## Fe3GaO6 (space group R3, No. 146), under biaxial strain of +0.5% in the (0001) plane
LDA results
net magnetization: 0.50 μ_B/atom

## ringwoodite (Mg2SiO4), uniaxial strain ∥ [110]: -2.4%, transverse dimensions constant
mBJ results
calculated electronic band gap: 7.15 eV
expt.: unstrained Mg2SiO4 (forsterite, Pnma): band gap = 8.8 eV (298 K, approximate value)

## baddeleyite-type TaNO
LDA results
cell volume per atom: 10.4 Å³ per atom
expt.: volume = 10.76 Å³/atom (diffraction)

## Pd2As (space group Cmc2_1, No. 36), under biaxial strain of +1.5% in the (001) plane
LDA results
DOS near E_F (about ±0.4 eV): 0.390 states/eV per atom

## Y2Al3BN6 (space group Cm, No. 8), at 3 GPa
HSEsol results
calculated minimum direct band gap: 3.365 eV

## YAlO3 (space group R-3c, No. 167), under biaxial strain of +1% in the (0001) plane
PBEsol results
E_strain: 2.869 meV/atom
average in-plane normal stress (+ tensile, − compressive): 4.832 GPa

## TiTaN2 (space group P4/mmm, No. 123), under biaxial strain of +1% in the (001) plane
PET-OMat-S (machine-learned potential) results
E_strain: 4.101 meV/atom
average in-plane normal stress (+ tensile, − compressive): 6.345 GPa

## MgZn5O6 (space group P3m1, No. 156)
HSE06@PBE results
calculated electronic band gap: 2.90 eV

## Hf5Zr2N7 (space group C2/m, No. 12)
LDA results
calculated electronic band gap: 0.00 eV

## GeSi7 (space group P-43m, No. 215)
PBEsol results
modulus of rigidity (Hill average): 60.26 GPa
E_VRH: 148.0 GPa
C11: 151.4 GPa
C12: 60.28 GPa
C44: 72.64 GPa

## Pb3Ti2SnO9 (space group Pm, No. 6)
MACE-MPA-0 (machine-learned potential) results
compression modulus: 74 GPa

## FePtNi6 (space group Pmm2, No. 25)
PBE results
DOS near E_F (about ±0.2 eV): 1.316 states/eV per atom
DOS spin polarization near E_F: -72.56 %
largest local magnetic moment (spin contribution): 2.932 Bohr magnetons

## Pt2Al3 (space group P-3m1, No. 164), at 5 GPa
r2SCAN results
cell volume per atom: 15.5 Å³ per atom

## Ta3AlC2 MAX phase, uniaxial strain ∥ [0001]: -0.75%
PBEsol results
cell volume per atom: 13.0 Å³ per atom
expt.: unstrained Ta3AlC2 (P63/mmc): volume = 13.18 Å³/atom (293 K, diffraction)

## Ca2ZrTiO6 (space group P4/mmm, No. 123)
PBEsol results
ρ: 4.148 g/cm³
mean nearest-neighbour (NN) spacing: 2.103 Å
a: 3.992 Å
lattice parameter c: 7.918 Å
average Ca-site bond length (12 nearest neighbors): 2.817 Å

## Hf5CuSn3 (space group P6_3/mcm, No. 193)
SCAN results
remark: doubtful: it includes the strain energy of another functional's geometry
ΔH_f: -0.46 eV per atom

## W4Mo3 (space group Fmmm, No. 69), under biaxial strain of -0.5% in the (001) plane
EAM (force field) results
E_strain: 1.294 meV/atom
average in-plane normal stress (+ tensile, − compressive): -2.643 GPa

## Mg2CdWTe6 (space group Fm-3m, No. 225)
PET-OMAD-S (machine-learned potential) results
min. optical phonon freq. at Γ (imag. as negative): -119.2 cm⁻¹

## Cs2Tl2Br3F3 (space group R3m, No. 160)
PET-MAD-S 1.6 (machine-learned potential) results
remark: without LO-TO splitting
highest-frequency Γ mode without LO–TO splitting: 366 cm⁻¹

## ScBi3O6 (space group R3, No. 146)
PBE results
remark: doubtful
m_h* (harmonic average over directions): 1.488 m_e

## Au8O3S (space group P-42m, No. 111), under biaxial strain of -1.6% in the (001) plane
LDA results
electron band mass: 0.61 m_e

## VAlO3 (space group R-3, No. 148), under biaxial strain of -4.5% in the (0001) plane
MACE-MPA-0 (machine-learned potential) results
E_strain: 51.38 meV/atom
average in-plane normal stress (+ tensile, − compressive): -19.58 GPa

## TmAg2B2C (space group I4/mmm, No. 139)
PBE results
net magnetization: 0.23 μ_B/atom

## Hf4WC5 (space group R-3m, No. 166), uniaxial strain ∥ [0001]: +0.8%
PET-MAD-S 1.6 (machine-learned potential) results
E_strain: 0.830 meV/atom
axial stress under uniaxial loading (tensile positive): 2.845 GPa

## SnGe2Si3N8 (space group Pm), +2.4% biaxial strain in the (010) plane, other dimensions held
optB88-vdW results
calculated minimum direct band gap: 1.861 eV

## NaInV2O6 (space group C2/c, No. 15)
PBE+U results
a: 10.93 Å
b-axis lattice constant: 10.26 Å
lattice parameter c: 6.048 Å
β (conventional cell): 106.0 degrees

## In2Ga2SeTe3 (space group Fmm2, No. 42)
PBE results
ΔH_f: -0.25 eV per atom

## ScInN2 (space group R-3m, No. 166), under biaxial strain of +1% in the (0001) plane
MACE-MPA-0 (machine-learned potential) results
min. optical phonon freq. at Γ (imag. as negative): 85.96 cm⁻¹

## Ag3Hg3Sn2 (space group Pmm2, No. 25)
PBE results
calculated electronic band gap: 0.00 eV

## MgSb2 (space group P2_1/m, No. 11)
LAK results
remark: doubtful: it includes the strain energy of another functional's geometry
ΔH_f: 0.08 eV per atom

## Zn2SnO4 (space group Pbam, No. 55), in the Cd2SnO4 lattice
PBEsol results
remark: doubtful
DOS near E_F (about ±0.4 eV): 0.028 states/eV per atom

## MgTiO3 (space group P4mm)
vdW-DF results
remark: doubtful
electron band mass: 1.05 m_e